First-principles data

With MACE-MPA-0 (machine-learned potential), we obtain for ordered HgS<sub>0.6</sub>Te<sub>0.4</sub> (space group I-4m2, tetragonal) (cell parameters taken from Cd<sub>5</sub>S<sub>3</sub>Te<sub>2</sub>) a wavenumber of the lowest-lying optical phonon at the Brillouin zone centre (negative if imaginary) of 15.84 cm^-1. Calculations on Na2Li2CaP2 (space group R-3m) with HSE06 yield a theoretical band gap E<sub>g</sub> of 1.94 eV. With HSE06, we obtain for Rb<sub>2</sub>ZrCl<sub>2</sub>I<sub>4</sub> (space group C2/m, monoclinic) an atomic volume of 40.4 Å^3/atom. With PET-OMat-S (machine-learned potential), we obtain for NbNi<sub>2</sub> (space group Fd-3m, cubic) an atomic volume of 13.0 Å^3/atom. Calculations on ZrRhNiCu (space group Pmmm, orthorhombic) (uniaxially strained by +3% along [001]) with r2SCAN yield a wavenumber of the lowest-lying optical phonon at the Brillouin zone centre (negative if imaginary) of 142.7 cm^-1. With HSE06, we obtain for SnPb<sub>3</sub>C<sub>2</sub>Ge<sub>2</sub> (space group Pmm2, orthorhombic) ((001) in-plane biaxial strain of +0.8%) an atomic volume of 24.1 Å^3/atom. With r2SCAN, we obtain for Co<sub>2</sub>PdNi<sub>3</sub>As<sub>3</sub> (space group Amm2, orthorhombic) an electronic density of states near the Fermi level (within about 0.4 eV) of 0.412 states/eV per atom, a frequency of the highest optical mode at Γ in the computed cell of 310.6 cm^-1 and a ΔH<sub>mix</sub> relative to CoNiAs (P-62m) and PdNiAs (P-62m) of -5.721 meV per atom. In the lab, K2PdBr4 (P4/mmm) shows a volume of 33.79 Å³/atom (diffraction). With r2SCAN, we obtain for K<sub>2</sub>PdBr<sub>4</sub> (space group I4/mmm, tetragonal) an atomic volume of 34.1 Å^3/atom. Calculations on IrCu<sub>2</sub>Al<sub>4</sub> (space group Cmmm, orthorhombic) with r2SCAN yield a bulk elastic modulus of 151 GPa. With r2SCAN, we obtain for TaMoPd<sub>2</sub> (space group Cmmm, orthorhombic) an atomic volume of 15.5 Å^3/atom. With HSE06, we obtain for Ag<sub>3</sub>In<sub>2</sub>GaTe<sub>6</sub> (space group C2, monoclinic) an atomic volume of 33.0 Å^3/atom. With LDA, we obtain for ScRuNiIn (space group F-43m, cubic) an electronic density of states near the Fermi level (within about 0.2 eV) of 0.334 states/eV per atom and a mean Fermi speed of 3.797 10⁵ m/s. Calculations on ordered PbS<sub>0.2</sub>Se<sub>0.6</sub>Te<sub>0.2</sub> (space group I4mm, tetragonal) with PET-OMat-S (machine-learned potential) yield an atomic volume of 30.9 Å^3/atom. With SevenNet-0 (machine-learned potential), we obtain for ZnAgCl3 (space group P-31m) an atomic volume of 24.5 Å^3/atom. With WC, we obtain for Si<sub>3</sub>C (space group Imm2, orthorhombic) ((001) in-plane biaxial strain of -4.5%) a theoretical band gap E<sub>g</sub> of 0.00 eV. Calculations on TiAl2 (space group Cmmm) (+4.5% shear strain between [100] and [001]) with r2SCAN yield a wavenumber of the lowest-lying optical phonon at the Brillouin zone centre (negative if imaginary) of 224.0 cm^-1. With HSE06, we obtain for CdHfO<sub>3</sub> (space group R-3, rhombohedral) ((10-10) in-plane biaxial strain of +0.8%) a c lattice constant of 15.11 Å, a density of 8.461 g/cm^3, an average nearest-neighbor distance ⟨d<sub>NN</sub>⟩ of 2.086 Å, a minimum distance from Hf to its nearest neighbors of 2.042 Å, a distance from hafnium to the furthest atom in its first coordination sphere of 2.153 Å and an out-of-plane strain ε<sub>⊥</sub> for the (10-10) orientation of -0.711 %. With PBEsol, we obtain for Ba<sub>2</sub>ZnSbO<sub>6</sub> (space group Fm-3m, cubic) a VRH Poisson's ratio of 0.343, an aggregate compressional wave velocity V<sub>P</sub> of 4.935 km s⁻¹, an isotropic aggregate V<sub>S</sub> of 2.413 km s⁻¹ and a θ<sub>D</sub>^el of 338.6 K. With HSE06, we obtain for A15 Nb<sub>3</sub>Au ((110) in-plane biaxial strain of +0.5%) a wavenumber of the lowest-lying optical phonon at the Brillouin zone centre (negative if imaginary) of 68.33 cm^-1. Calculations on 2H-TaSe<sub>2</sub> (uniaxially strained by -0.8% along [1-100]) with rVV10 yield an electronic density of states near the Fermi level (within about 0.2 eV) of 0.862 states/eV per atom, a strain-induced change in total energy of 0.565 meV per atom and a uniaxial stress σ (positive in tension) of -1.007 GPa. With HSE06, we obtain for CsSnFBr<sub>2</sub> (space group P2<sub>1</sub>/m, monoclinic) a unit-cell parameter a of 8.746 Å, a unit-cell edge length b of 4.470 Å, a c lattice constant of 8.881 Å, a density of 4.312 g/cm^3, an average nearest-neighbor distance ⟨d<sub>NN</sub>⟩ of 2.638 Å and a lattice parameter β (conventional cell) of 107.3 degrees. Calculations on Li<sub>6</sub>PN (space group P-3m1, trigonal) (2/2 superlattice) with PET-OMat-S+D3(BJ) (machine-learned potential) yield an atomic volume of 10.8 Å^3/atom. With PBEsol, we obtain for Cs<sub>2</sub>HgPbS<sub>4</sub> (space group C2, monoclinic) (remark: doubtful: two programs disagree under PBEsol) a hole effective mass (harmonic mean over directions) of 1.551 m₀. With r2SCAN, we obtain for Heusler ScPd<sub>2</sub>Sn an electronic density of states near the Fermi level (within about 0.2 eV) of 0.450 states/eV per atom, a mean Fermi speed of 5.300 10⁵ m/s, a direction-averaged Drude plasma frequency of 4.521 eV and a product of resistivity and electron mean free path, averaged over directions of 14.02 10⁻¹⁶ Ω m². Calculations on HfGeO<sub>4</sub> (space group I4<sub>1</sub>/a, tetragonal) (uniaxially strained by +1.2% along [100]) with HSE06 yield a theoretical band gap E<sub>g</sub> of 6.11 eV. Calculations on TaF4 (space group I4/mmm) (-3% biaxial strain in the (001) plane, other dimensions held) with LDA yield an electronic density of states near the Fermi level (within about 0.2 eV) of 0.503 states/eV per atom, a strain-induced change in total energy of 33.74 meV per atom and an average in-plane normal stress (+ tensile, − compressive) of -15.23 GPa. Calculations on TiNb3C2P2 (space group P3m1) with BEEF-vdW (remark: doubtful: it includes the strain energy of another functional's geometry) yield a formation energy from the elements of -0.89 eV atom⁻¹. With r2SCAN, we obtain for GdAgO (space group P4/nmm, tetragonal) an electronic density of states near the Fermi level (within about 0.2 eV) of 0.102 states/eV per atom, a spin polarisation near the Fermi level of -0.80 %, an isotropic shear modulus μ (Hill approximation) of 29.35 GPa, a Hill Young's modulus E<sub>H</sub> of 77.67 GPa, a C11 of 131.4 GPa and a C12 of 61.66 GPa. With PBEsol, we obtain for Hf<sub>2</sub>Ti<sub>2</sub>Al<sub>3</sub> (space group P6/mmm, hexagonal) a C33 of 234.7 GPa, a C44 of 93.23 GPa, a VRH Poisson's ratio of 0.198, an aggregate compressional wave velocity V<sub>P</sub> of 5.785 km s⁻¹, an isotropic aggregate V<sub>S</sub> of 3.549 km s⁻¹ and a θ<sub>D</sub>^el of 451.4 K. Calculations on ordered In<sub>0.5</sub>Ga<sub>0.25</sub>Al<sub>0.25</sub>Sb<sub>0.25</sub>P<sub>0.75</sub> (space group P1, triclinic) with r2SCAN (remark: doubtful) yield a direction-averaged optical dielectric constant of 10.19 and a static refractive index n(0) averaged over directions of 3.193. With HISS, we obtain for WO<sub>3</sub> (space group P-42<sub>1</sub>m, tetragonal) ((100) in-plane biaxial strain of -2.25%) a wavenumber of the lowest-lying optical phonon at the Brillouin zone centre (negative if imaginary) of 56.30 cm^-1. Calculations on Cu<sub>2</sub>HgPbS<sub>2</sub>Se<sub>2</sub> (space group Fmm2, orthorhombic) with HLE17 yield a theoretical band gap E<sub>g</sub> of 0.00 eV.